DFT results

Crystal & Space group & System & Functional & Remark & Magnetic moment [μB/atom] & experiment \\
\hline
CsRhF6 & R-3 & - & HISS & - & 0.25 & - \\
Mn4CoGa & C2/m & - & r²SCAN & - & 2.11 & - \\
L12 Fe$_3$Pt & Pm$\bar{3}$m, cubic & - & BEEF-vdW & - & 2.14 & saturation moment per atom = 2.15 μB \\
MoN$_2$F$_4$ & P$\bar{1}$, triclinic & uniaxially strained by -1.6% along [100] & r2SCAN+rVV10 & - & 0.29 & - \\
CoSn$_2$I$_6$ & C2/m, monoclinic & using the CoPb$_2$I$_6$ cell parameters & HSE06 & - & 0.33 & - \\
L21 MnPd$_2$In & - & - & TPSS & - & 1.07 & - \\
Gd$_3$AlO & P$\bar{4}$m2, tetragonal & - & PBEsol & - & 0.00 & - \\
TiMo3S5Se3 & P3m1 & on the lattice of TiSn3S5Se3 & rVV10 & doubtful & 0.35 & - \\
FeNbO4 & F222 & - & r2SCAN+rVV10 & - & 0.00 & - \\
NaMoCl$_6$ & R$\bar{3}$, rhombohedral & +3% strain along the [0001] axis, no transverse cell relaxation & PBEsol & - & 0.12 & - \\
CoPdAg$_2$In & P3m1, trigonal & +1.6% equibiaxial strain in (0001) & r²SCAN & - & 0.42 & - \\
AgMnInS$_3$ & P1, triclinic & - & LDA & - & 0.00 & - \\
1T-VSe2 & P-3m1 & +2% uniaxial strain along [0001] & HSE12s & - & 0.44 & - \\
Y$_2$ZnCo$_3$ & R$\bar{3}$m, rhombohedral & - & r²SCAN & doubtful: it relaxed to a cell whose proportions differ from the given one's by over 8% & 0.63 & - \\
Co$_4$Ni$_2$Al$_3$In$_3$ & I4/mmm, tetragonal & - & HSE06 & - & 0.47 & - \\
SrMoF$_6$ & P312, trigonal & +1.6% equibiaxial strain in (11$\bar{2}$0) & AM05 & - & 0.25 & - \\